Computed values

Formula & Space group & Case & Theory & Remark & Result & experiment \\
\hline
SrBiFeMnO$_6$ & R3 & -1.5% [0001] uniaxial strain & DFT (LDA) & - & maximum spin magnetic moment on a single atom 3.765 μ_B & - \\
NiO & R-3m & - & LDA+U & - & maximum spin magnetic moment on a single atom 1.609 μ_B & ordered moment = 2 μB (rhombohedral, for Ni, neutron diffraction) \\
I4MnPb & R-3m, rhombohedral & +1% equibiaxial strain in (0001) & r²SCAN+rVV10 & - & maximum spin magnetic moment on a single atom 4.591 μ_B & - \\
La$_2$NiSnO$_6$ & P2$_1$/c & - & DFT-PBE & - & maximum spin magnetic moment on a single atom 1.553 μ_B & - \\
ordered MnSe$_{0.75}$Te$_{0.25}$ & Pmm2 & -2.4% [100] uniaxial strain & DFT-r2SCAN & - & maximum spin magnetic moment on a single atom 4.277 μ_B & - \\
CoAl2O4 & Fd-3m & - & DFT (LDA) & - & maximum spin magnetic moment on a single atom 2.411 μ_B & ordered moment = 1.9 μB (spinel, for Co, 3 K, neutron powder diffraction) \\
Sr$_3$TiRuO$_7$ & I4mm & (110) in-plane biaxial strain of -3% & DFT-PBEsol & doubtful & maximum spin magnetic moment on a single atom 0.165 μ_B; E(ε) − E(0) 22.57 meV atom⁻¹ & - \\
Ca$_2$Mn$_2$Bi$_6$O$_{13}$ & Pm & - & DFT-r2SCAN & - & maximum spin magnetic moment on a single atom 4.560 μ_B & - \\
Mo2FeCsO8 & P-3m1, #164 & - & DFT-PBEsol & - & maximum spin magnetic moment on a single atom 3.976 μ_B & - \\
In$_3$Mn$_2$CoO$_9$ & Cmc2$_1$ & - & PBE+U & - & maximum spin magnetic moment on a single atom 3.830 μ_B & - \\
rock-salt europium(II) oxide & - & +1% [111] uniaxial strain & PBE+U & - & maximum spin magnetic moment on a single atom 6.848 μ_B & unstrained EuO (rock salt, Fm-3m): ordered moment = 6.9 μB (for Eu) \\
Nb$_3$Ni$_4$C$_7$ & Cmcm & - & DFT-PBE & - & maximum spin magnetic moment on a single atom 0.000 μ_B & - \\
Li$_2$V$_4$O$_9$ & C2/c & - & PBE+U & - & maximum spin magnetic moment on a single atom 1.080 μ_B & - \\
vanadium(III) oxide chloride & Pmmn & (001) in-plane biaxial strain of +2.25% & DFT (LDA) & doubtful: it relaxed to a cell whose proportions differ from the given one's by over 8% & maximum spin magnetic moment on a single atom 2.066 μ_B; E(ε) − E(0) 10.48 meV atom⁻¹; average of the two in-plane principal stresses (tension taken as positive) 5.060 GPa & unstrained VOCl (orthorhombic, Pmmn): ordered moment = 1.48 μB (for V, 4 K) \\
CeTe & Fm-3m & - & HSEsol & - & maximum spin magnetic moment on a single atom 0.979 μ_B & ordered moment = 0.2 μB (NaCl structure, for Ce) \\
nickel dibromide & R$\bar{3}$m & +2.4% biaxial strain in (0001), no Poisson relaxation & DFT (LDA) & - & maximum spin magnetic moment on a single atom 1.343 μ_B & unstrained NiBr2 (R-3m): ordered moment = 2 μB (for Ni) \\
KNaNiF$_4$ & Fmm2 & - & DFT-PBE & - & maximum spin magnetic moment on a single atom 1.584 μ_B & - \\
Cu$_2$VOF$_4$ & Cmcm & - & DFT-r2SCAN & - & maximum spin magnetic moment on a single atom 1.910 μ_B & - \\
MnB$_8$C$_6$ & Imma & - & DFT-PBE & - & maximum spin magnetic moment on a single atom 3.700 μ_B & - \\
K$_3$Fe$_2$ZnF$_9$ & P4/mmm & - & PBE+U & - & maximum spin magnetic moment on a single atom 3.790 μ_B & - \\
ScLaBiFeO6 & R3 & +0.8% biaxial strain in the (0001) plane & DFT-PBEsol & - & maximum spin magnetic moment on a single atom 3.932 μ_B; E(ε) − E(0) 1.393 meV atom⁻¹; average of the two in-plane principal stresses (tension taken as positive) 2.350 GPa & - \\
Sr$_4$Co$_3$ReO$_{12}$ & P4/mmm & - & DFT-r2SCAN & - & maximum spin magnetic moment on a single atom 2.950 μ_B & - \\
Fe$_6$Au$_{13}$Al$_7$ & R$\bar{3}$ & - & DFT-PBE & - & maximum spin magnetic moment on a single atom 2.700 μ_B & - \\
Zn4RhFeO7 & P63/mmc & - & PBE+U & - & maximum spin magnetic moment on a single atom 4.290 μ_B & - \\